Computed values

DFT-r2SCAN run on anatase-type SnO2 finished: heat of formation = -1.8 eV per atom [observed: SnO2 (tetragonal, P42/mnm): formation enthalpy -580.7 kJ/mol (298 K)]
VASP (PBEsol with hybrid band edges) run on crystal of GaSb with zinc doping of 10^20.03 per cm³, thermally annealed at 400 °C following 400 °C growth at anion share 0.85 under hydrogen at 10^−3 bar finished: base-10 logarithm of the hole concentration per cm³ = 20.03, acceptor energy level = 0.0107 eV, thermodynamic supersaturation = -0.0530 eV
DFT-PBEsol run on Li2SiO3 in Aem2 finished: theoretical E_g^dir = 5.22 eV
Our DFT code (HSE06) run on hBN with C on B(0,1) N(-1,-1) at (−0.5, −0.5)% strain finished: ZPL position = 2.724 eV, Huang–Rhys S factor = 3.05, spontaneous emission lifetime = 10.0 ns, difference dipole moment = 10.4 D, T_1 energy above the ground state = 1.96 eV
VASP (PBEsol) run on CuInSe2:Zn ([Zn] = 10^15 cm⁻³, growth temperature 350 °C, anion share 1, Cu share 1) finished: base-10 logarithm of the hole concentration per cm³ = 20.70, acceptor energy level = 0.0386 eV, log10 of the compensating charge concentration in cm⁻³ = 18.1, thermodynamic supersaturation = -0.761 eV
r2SCAN+rVV10 run on TlCl2 in I41/a, (101) face finished: γ_surf = 0.2 J m-2
the study of a defect (r2SCAN+rVV10, against HSE06's band edges, with one trapped carrier's self-interaction removed) run on Sr4N2ICl in R-3m, S dopant on a Cl site finished: defect formation energy at mid-gap under the most favorable growth conditions = 0.25 eV, photon energy ħω_max at the maximum of the defect emission band = 1.95 eV, classical energy barrier to non-radiative capture at the defect = 2.35 eV
DFT-r2SCAN run on Pt2IrMg in P4/mmm, (111) face finished: work function Φ = 4.7 eV
Our DFT code (LDA) run on TaC electrode on a bilayer dielectric of 2.1-nm-thick HfO2 and 0.5-nm-thick SiO2 with 1 fluorine and 2 nitrogen atoms in the oxygen plane finished: V_GS(th) = -0.122 V, common logarithm of the gate leakage current per unit area = -2.21 A/cm², channel charge per unit area = 15.0 10¹²/cm², EWF = 4.08 eV, interfacial separation energy = 4.52 J m-2
HSE06+D3 run on AlCuSe2 in Pmc21 finished: magnetization M = 0.0 μ_B/atom
r2SCAN+rVV10 run on UBeO4 in Cmcm, (100) face finished: γ_surf = 0.7 J m-2
r2SCAN+rVV10 run on IrCoK2S4 in P2/m finished: mass density = 5.01 g/cc, formation energy with respect to competing phases = 24 meV per atom, cohesive energy = 4.19 eV per atom
DFT-r2SCAN run on Th3Rh in Pnma finished: mass density = 11.67 g/cc, formation energy with respect to competing phases = 35 meV per atom, cohesive energy = 6.29 eV per atom, DOS at the Fermi level = 1.22 per eV per atom
r2SCAN+rVV10 run on BeHgO2 in Cccm finished: volume = 16 Å³ per atom
r2SCAN+rVV10 run on Bi2BaO6 in P-31m finished: heat of formation = -1.5 eV per atom
r2SCAN+rVV10 run on RaPTe3 in P21/c finished: magnetization M = 0.0 μ_B/atom
PBEsol ΔSCF, scaled to measurement run on MgSrP2O7 in P21 finished: Ce³⁺ 4f→5d_1 excitation energy = 4.41 eV, 5d-to-4f radiative transition energy of trivalent cerium = 4.14 eV
r2SCAN+rVV10 run on MgInIO6 in P42nm, (110) surface finished: VBM depth below vacuum (semi-local functional) = 8.38 eV, EA (semi-local DFT) = 6.59 eV
DFT-r2SCAN run on Ti2NbC3 in P-3m1 finished: magnetization M = 0.0 μ_B/atom
DFT-r2SCAN run on HfO2: monoclinic HfO2 with 1 Al and 1 H added, and 1 Hf and 2 O removed, structure b11b57 finished: energy difference ΔE with respect to the starting configuration = -0.36 eV
DFT-PBE run on InTi2B2 in P-6m2 finished: volume = 13 Å³ per atom
DFT-r2SCAN run on NpAs in Fm-3m finished: mass density = 9.90 g/cc, cohesive energy = 5.02 eV per atom
r2SCAN+rVV10 run on RuY2Li in Amm2, (100) face, another cut finished: γ_surf = 1.1 J m-2
PBE against the same mixture run on CrOBr in Pmmn, compare: mixture finished: ΔE_PBE vs. competing-phase mixture = 60 meV per atom